Calculated properties

Task: estimate the HSE06 result for orthorhombic HfSn3O8 (Cmmm).
Answer: calculated band-gap energy 3.60 eV

Q: What does HSE06@PBE give for cubic perovskite CaSnO3 (Pm-3m)?
A: The calculated band-gap energy is 3.53 eV.
Measurements on CaSnO3 (Pnma) find a band gap of 4.4 eV (powder, diffuse reflectance).

Task: estimate the SCAN result for monoclinic ordered Mg0.25Zn0.75S (Cm).
Answer: calculated band-gap energy 2.95 eV
As measured, Mg0.25Zn0.75S (alloy, P63mc) has a band gap of 3.95 eV (film, 300 K, optical transmission).

Q: What does PBE0 give for monoclinic Zn2HfTiO6 (C2/m)?
A: The calculated band-gap energy is 4.68 eV.